crystal, space group, system, expt., theory, remark, result
HfSiO4, No. 47, -, "HfSiO4 (I41/amd): formation enthalpy -2050 kJ/mol (powder, 298 K, drop solution calorimetry)", PBEsol, -, formation energy per atom -3.0 eV per atom
Hf4VS9Te, P3m1, on the lattice of Hf4ZrS9Te, -, r2SCAN+D3(BJ), -, DOS within ~0.4 eV of E_F 0.256 states/eV per atom; spin polarisation near the Fermi level 64.06 %; maximum local spin moment 1.452 Bohr magnetons
Al12Ru3Fe, No. 38, -1.5% biaxial strain in the (001) plane, -, SevenNet-0 (machine-learned potential), -, cell volume per atom 16 Å^3/atom
AlCuS2, No. 84, -, -, PBEsol, -, formation energy per atom -0.7 eV per atom
VNb3Se10, No. 6, +1% biaxial strain in the (001) plane, -, LDA, -, DOS within ~0.4 eV of E_F 0.270 states/eV per atom
GaCoRuV, No. 99, -, -, RPA@PBEsol, doubtful: it includes the strain energy of another functional's geometry, formation energy per atom -0.3 eV per atom
WO3, Pm-3m, at 5 GPa, -, LDA, doubtful, harmonic average of the effective mass of holes over crystal directions 1.655 m₀
Mg5Cu3, Cmmm, -, -, PBEsol, -, cell volume per atom 17 Å^3/atom
InAl3P4, Amm2, +1% biaxial strain in the (100) plane, -, WC, -, calculated minimum vertical band gap 1.314 eV
ordered PbS0.75Te0.25, No. 12, -, -, MS-PBEl, -, calculated electronic band gap 0.7 eV
Ag2Ta, No. 181, -, -, PET-MAD-S 1.6 (machine-learned potential), -, formation energy per atom 0.6 eV per atom
Al5Ru6Ge, No. 65, -, -, r²SCAN, -, formation energy per atom -0.7 eV per atom
Ni2ScSi3, No. 139, +3% uniaxial strain along [100], -, PBEsol, -, DOS within ~0.4 eV of E_F 0.491 states/eV per atom; strain-induced change in total energy 6.793 meV/atom; uniaxial normal stress (compression negative) 5.301 GPa
Ag2AsPO6, No. 12, -, -, vdW-DF-cx, doubtful: it includes the strain energy of another functional's geometry, formation energy per atom -1.2 eV per atom
InKI3, No. 146, -, -, LDA, -, cell volume per atom 40 Å^3/atom
TaNb3AsP3, Cm, at 20 GPa, -, PET-OMat-S (machine-learned potential), -, cell volume per atom 15 Å^3/atom
SnTiAgS4, No. 74, +2% uniaxial strain along [001], -, HSE06, -, DOS within ~0.4 eV of E_F 0.224 states/eV per atom
ordered NaAuSe0.5S2.5, No. 5, -, -, OFR2, -, electron effective mass m* 0.51 m₀
ZrK2I4Br2, No. 87, -, -, LDA, doubtful, electron effective mass m* 0.90 m₀
Co2ZrEr, No. 225, +3% biaxial strain in the (110) plane, -, HISS, -, calculated electronic band gap 0.0 eV
AlFe2Re, No. 216, on the lattice of MnFe2Al, -, SCAN, doubtful, calculated electronic band gap 0.0 eV
Pb3Sn3STe5, No. 8, -1.6% biaxial strain in the (001) plane, -, PBEsol, -, cell volume per atom 30 Å^3/atom
V2Sn2S7Se, P3m1, -, -, LDA, -, magnetic moment per atom 0.2 μB/atom
D019 SnTi3, -, -2% biaxial strain in the (0001) plane, -, r²SCAN, "doubtful: the average over energy may be far from the value at the Fermi level itself, and can even change the other way", DOS within ~0.2 eV of E_F 1.022 states/eV per atom
VNO2F6, No. 65, -, -, rev-vdW-DF2, -, cell volume per atom 12 Å^3/atom
BiTi2Zr2Sb, No. 107, -, -, PBEsol, -, calculated electronic band gap 0.0 eV
In2Au3Pd3, No. 47, -1.5% uniaxial strain along [001], -, HSE06, "doubtful: the k-mesh, or the interpolation on it, may be too coarse", DOS within ~0.2 eV of E_F 0.240 states/eV per atom
I2Br, No. 5, -, -, rev-vdW-DF2, -, harmonic average of the effective mass of holes over crystal directions 0.798 m₀
In3Ca, No. 221, -, -, LDA, -, Voigt–Reuss–Hill shear modulus 27.27 GPa; polycrystalline Young's modulus (Hill) 69.48 GPa; C11 80.40 GPa; C12 36.71 GPa; C44 31.62 GPa; Poisson's ratio (Voigt–Reuss–Hill average) 0.274
C24H28N2O4, No. 15, -, -, HSE06+D3(BJ), doubtful, harmonic average of the effective mass of holes over crystal directions 4.397 m₀
SnH2F2, No. 15, at 2 GPa, -, rev-vdW-DF2, doubtful: it relaxed to a cell whose proportions differ from the given one's by over 8%, cell volume per atom 11 Å^3/atom
InSiO3, P-31m, -3% uniaxial strain along [1-100], -, LDA, -, harmonic average of the effective mass of holes over crystal directions 0.994 m₀